## Na2TiNbSi2O8(PO4) in Cc, (11-1) surface
r2SCAN results
remark: may be polar
surface energy: 1.03 J/m²

## ordered Hf0.75Ti0.25C in Pm-3m, No. 221
r2SCAN results
volume: 12.0 Å³ per atom

## N4 Sc1 Zr3 in Pm-3m, No. 221
r2SCAN results
resistivity at 300 K of a square wire 8 nm wide in r2SCAN, with any correction for spin-orbit coupling: 20.2 μΩ cm
Drude lifetime of the electrons at 300 K in r2SCAN, with any correction for spin-orbit coupling: 6.5 fs
phonon-limited resistivity at 77 K by Ziman's formula in r2SCAN, with any correction for spin-orbit coupling: 0.96 μΩ cm
plasma energy in r2SCAN, with any correction for spin-orbit coupling: 7.72 eV
rise of the phonon-limited resistivity with temperature at 300 K in r2SCAN, with any correction for spin-orbit coupling: 0.446 % per K
ratio of the highest to the lowest resistivity by direction: 1.00

## Te2 Zr3 in I4/mmm, No. 139
r2SCAN results
volume: 26.6 Å³ per atom

## wurtz-stannite Cu2HgSiS4
Boltzmann equation in r2SCAN results
share of the lattice thermal conductivity that is tunnelling between modes at 300 K by the Boltzmann equation in r2SCAN: 10.00 %
mean width of the phonons, as a share of their frequency, at 300 K by the Boltzmann equation in r2SCAN: 4.10 %
mean lattice thermal conductivity at 300 K by the Boltzmann equation in r2SCAN: 1.45 W/(m K)

## Ga5 Ni1 in I4/mcm, No. 140
r2SCAN results
magnetic moment: 0.00 μB per atom

## In3 Np1 in Pm-3m, No. 221
r2SCAN results
largest atomic moment: 3.84 μB
magnetisation: 0.00 T
size of the spin polarisation at Fermi level: 0.00 %
measured: ordered moment 1.5 μB (for Np, 4 K, Mössbauer spectroscopy)

## C1 Ga6 V10 in P-31m, No. 162
r2SCAN results
magnetic moment: 0.03 μB per atom